Q: What does PBEsol give for RhPtAl2 (P4/mmm)?
A: The theoretical density is 10.63 g/cm3, the average nearest-neighbor distance is 2.606 angstrom, the a-axis lattice constant is 3.091 angstrom, the lattice constant c is 5.751 angstrom and the average Pt-site bond length (8 nearest neighbors) is 2.637 angstrom.

Experimentally, BaSi2Zn2 (I4/mmm) has a = 4.5, c = 10.2 Å.
Task: estimate the PBEsol result for BaSi$_2$Zn$_2$ (No. 139).
Answer: theoretical density 5.453 g/cm3, average nearest-neighbor distance 2.665 angstrom, a-axis lattice constant 4.441 angstrom, lattice constant c 10.01 angstrom and average Zn-site bond length (4 nearest neighbors) 2.570 angstrom

In the lab, Cu2Se2Tl (I4/mmm) shows a = 3.857, c = 14.041 Å (300 K, powder X-ray diffraction).
Task: estimate the PBEsol result for Cu$_2$Se$_2$Tl (No. 139).
Answer: theoretical density 8.040 g/cm3, average nearest-neighbor distance 2.618 angstrom, a-axis lattice constant 3.782 angstrom, lattice constant c 14.13 angstrom and average Tl-site bond length (8 nearest neighbors) 3.336 angstrom

Q: What does PBEsol give for ordered In$_{0.5}$Al$_{0.5}$P (No. 156)?
A: The theoretical density is 3.710 g/cm3, the average nearest-neighbor distance is 2.412 angstrom, the a-axis lattice constant is 3.999 angstrom, the lattice constant c is 6.585 angstrom and the average P-site bond length (4 nearest neighbors) is 2.458 angstrom.

When As2CaCd2 (P-3m1) is measured, the density is 5.74 g/cm³ (CaAl2Si2 type, X-ray density, X-ray diffraction) and a = 4.391, c = 7.184 Å (CaAl2Si2 type, X-ray diffraction).
Q: What does PBEsol give for As$_2$CaCd$_2$ (No. 164)?
A: The theoretical density is 5.858 g/cm3, the average nearest-neighbor distance is 2.761 angstrom, the a-axis lattice constant is 4.378 angstrom, the lattice constant c is 7.083 angstrom and the average As-site bond length (7 nearest neighbors) is 2.855 angstrom.

Q: What does PBEsol give for AsMg$_3$Sb (No. 12)?
A: The theoretical density is 3.807 g/cm3, the average nearest-neighbor distance is 2.717 angstrom, the a-axis lattice constant is 15.74 angstrom, the b lattice parameter is 4.446 angstrom, the lattice constant c is 7.609 angstrom and the angle β between the conventional lattice vectors a and c is 117.9 deg.

Experimentally, Ti (P63/mmc) has a density of 4.5 g/cm³ (wire) and a = 2.95, c = 4.688 Å (A3 (hcp)).
Q: What does PBEsol give for α-titanium (No. 194)?
A: The theoretical density is 4.752 g/cm3, the average nearest-neighbor distance is 2.840 angstrom, the a-axis lattice constant is 2.902 angstrom, the lattice constant c is 4.586 angstrom and the average Ti-site bond length (12 nearest neighbors) is 2.871 angstrom.

Task: estimate the PBEsol result for AlZrCSi (P4/mmm).
Answer: theoretical density 4.255 g/cm3, average nearest-neighbor distance 2.401 angstrom, a-axis lattice constant 3.396 angstrom, lattice constant c 5.356 angstrom and average Al-site bond length (6 nearest neighbors) 2.494 angstrom

Experimentally, Be2CaN2 (I4/mcm) has a = 5.561, c = 6.88 Å (diffraction).
Task: estimate the PBEsol result for Be$_2$CaN$_2$ (No. 140).
Answer: theoretical density 2.765 g/cm3, average nearest-neighbor distance 1.813 angstrom, a-axis lattice constant 5.540 angstrom, lattice constant c 6.741 angstrom and average Ca-site bond length (16 nearest neighbors) 2.710 angstrom

Q: What does PBEsol give for AlPt$_2$Ti (No. 99)?
A: The theoretical density is 12.51 g/cm3, the average nearest-neighbor distance is 2.579 angstrom, the a-axis lattice constant is 3.393 angstrom, the lattice constant c is 5.363 angstrom and the average distance from the Pt site to its first coordination shell is 2.829 angstrom.

As measured, unstrained InP (cubic, F-43m) has a density of 4.81 g/cm³ (300 K).
Q: What does PBEsol give for ZB indium phosphide (biaxial ε$_∥$ = +2%, (110) plane)?
A: The theoretical density is 4.637 g/cm3, the average nearest-neighbor distance is 2.560 angstrom, the shortest P nearest-neighbour distance is 2.560 angstrom, the largest P–ligand distance in the first coordination shell is 2.580 angstrom and the relative change in the (110) interplanar spacing is -1.330 %.

Task: estimate the PBEsol result for AlCu$_3$O$_6$Rh$_2$ (No. 12).
Answer: theoretical density 6.540 g/cm3, average nearest-neighbor distance 1.874 angstrom, a-axis lattice constant 5.191 angstrom, b lattice parameter 8.988 angstrom, lattice constant c 5.914 angstrom and angle β between the conventional lattice vectors a and c 107.1 deg

In experiments on CuInO2 (R-3m), a = 3.29, c = 17.39 Å (3-layer polytype, powder).
Q: What does PBEsol give for 3R-CuInO$_2$?
A: The theoretical density is 6.380 g/cm3, the average nearest-neighbor distance is 1.915 angstrom, the a-axis lattice constant is 3.310 angstrom, the lattice constant c is 17.31 angstrom and the average In-site bond length (6 nearest neighbors) is 2.186 angstrom.

Experimentally, unstrained C (diamond, Fd-3m) has a density of 3.51 g/cm³ (type IIa).
Task: estimate the PBEsol result for cubic diamond (carbon) (biaxial ε$_∥$ = -0.8%, (001) plane).
Answer: theoretical density 3.596 g/cm3, average nearest-neighbor distance 1.533 angstrom, shortest C nearest-neighbour distance 1.533 angstrom, largest C–ligand distance in the first coordination shell 1.533 angstrom and relative change in the (001) interplanar spacing 0.213 %

In the lab, Ga2Y (P6/mmm) shows a = 4.2, c = 4.1 Å.
Q: What does PBEsol give for Ga$_2$Y (No. 191)?
A: The theoretical density is 6.258 g/cm3, the average nearest-neighbor distance is 2.649 angstrom, the a-axis lattice constant is 4.164 angstrom, the lattice constant c is 4.035 angstrom and the average Ga-site bond length (3 nearest neighbors) is 2.404 angstrom.

Task: estimate the PBEsol result for Nb2MoCN2 (P-6m2, no. 187).
Answer: theoretical density 8.425 g/cm3, average nearest-neighbor distance 2.185 angstrom, a-axis lattice constant 2.932 angstrom, lattice constant c 8.521 angstrom and average Mo-site bond length (6 nearest neighbors) 2.159 angstrom

In experiments on Au (Fm-3m), the density is 19.3 g/cm³ (fc cubic, 293 K) and a = 4.078 Å (fcc, 298 K).
Task: estimate the PBEsol result for face-centered cubic gold.
Answer: theoretical density 19.24 g/cm3, average nearest-neighbor distance 2.886 angstrom, a-axis lattice constant 4.081 angstrom and average Au-site bond length (12 nearest neighbors) 2.886 angstrom

As measured, ZnSnSb2 (I-42d) has a density of 5.752 g/cm³ (chalcopyrite, X-ray) and a = 6.273, c = 12.546 Å (chalcopyrite, 298 K).
Task: estimate the PBEsol result for ZnSnSb2 (I-42d).
Answer: theoretical density 5.713 g/cm3, average nearest-neighbor distance 2.676 angstrom, a-axis lattice constant 6.277 angstrom, lattice constant c 12.62 angstrom and average Sb-site bond length (4 nearest neighbors) 2.726 angstrom

In the lab, FISr (P4/nmm) shows a = 4.253 Å.
Task: estimate the PBEsol result for PbFCl-type FISr.
Answer: theoretical density 4.937 g/cm3, average nearest-neighbor distance 2.785 angstrom, a-axis lattice constant 4.203 angstrom, lattice constant c 8.892 angstrom and average Sr-site bond length (4 nearest neighbors) 2.487 angstrom

Task: estimate the r2SCAN result for Ru2CuAl (Fm-3m).
Answer: theoretical density 9.368 g/cm3, average nearest-neighbor distance 2.564 angstrom, a-axis lattice constant 5.920 angstrom and average Ru-site bond length (12 nearest neighbors) 2.696 angstrom

Task: estimate the r2SCAN result for C$_2$Ta$_3$Ti (No. 156).
Answer: theoretical density 12.49 g/cm3, average nearest-neighbor distance 2.173 angstrom, a-axis lattice constant 3.095 angstrom, lattice constant c 9.854 angstrom and average Ti-site bond length (3 nearest neighbors) 2.153 angstrom

Task: estimate the r2SCAN result for AsInNY (No. 156).
Answer: theoretical density 5.334 g/cm3, average nearest-neighbor distance 2.320 angstrom, a-axis lattice constant 4.052 angstrom, lattice constant c 6.408 angstrom and average Y-site bond length (3 nearest neighbors) 2.357 angstrom

Task: estimate the r2SCAN result for AlMoN$_2$ (No. 156).
Answer: theoretical density 5.634 g/cm3, average nearest-neighbor distance 1.905 angstrom, a-axis lattice constant 2.993 angstrom, lattice constant c 5.733 angstrom and average Mo-site bond length (4 nearest neighbors) 2.075 angstrom

Experiment gives CdCu2SiTe4 (I-42m) a density of 5.86 g/cm³ (stannite, 300 K, X-ray) and a = 6.12, c = 11.79 Å (tetragonal).
Task: estimate the r2SCAN result for stannite CdCu$_2$SiTe$_4$.
Answer: theoretical density 5.764 g/cm3, average nearest-neighbor distance 2.596 angstrom, a-axis lattice constant 6.149 angstrom, lattice constant c 11.86 angstrom and average Si-site bond length (4 nearest neighbors) 2.555 angstrom